Task: estimate the DFT (r2SCAN) result for Ag5Cu (Pmmm).
Answer: ΔE_f 0.06 eV/atom

Task: estimate the WC result for ZrTaV2Ge2 (P4mm) (remark: doubtful: it includes the strain energy of another functional's geometry).
Answer: ΔE_f -0.55 eV/atom

Task: estimate the DFT-PBEsol result for Pt3Cd (P-6m2).
Answer: ΔE_f -0.07 eV/atom

Task: estimate the hybrid DFT (HSE06) result for Sc6Co4NiPd (I4/mmm).
Answer: ΔE_f -0.61 eV/atom

Q: What does hybrid DFT (HSE06) give for NaCl (sodium chloride) (P42/mnm)?
A: The ΔE_f is -1.87 eV/atom.
In the lab, NaCl (Fm-3m) shows a formation enthalpy of -411.2 kJ/mol (298 K, Kubaschewski thermochemical tables).

Task: estimate the hybrid DFT (HSE06) result for Y3CoZn2 (P4/mmm).
Answer: ΔE_f -0.40 eV/atom

Q: What does DFT (r2SCAN) give for Ba2ZnSi (Amm2)?
A: The ΔE_f is -0.34 eV/atom.

Q: What does DFT (LDA) give for Ti2AuH2 (I4/mmm)?
A: The ΔE_f is -0.58 eV/atom.

Task: estimate the DFT (r2SCAN) result for PdNi2Sn (P4/mmm).
Answer: ΔE_f -0.21 eV/atom

Q: What does MS-PBEl give for Cd2Hg2ZnS5 (Imm2) (remark: doubtful: the cell isn't fully relaxed)?
A: The ΔE_f is -0.40 eV/atom.

Task: estimate the PBEsol+D3(BJ) result for Ca2MgS3 (P-3m1).
Answer: ΔE_f -2.22 eV/atom

Q: What does hybrid DFT (HSE06) give for WNbO4 (Imm2) (remark: doubtful: it includes the strain energy of another functional's geometry)?
A: The ΔE_f is -1.99 eV/atom.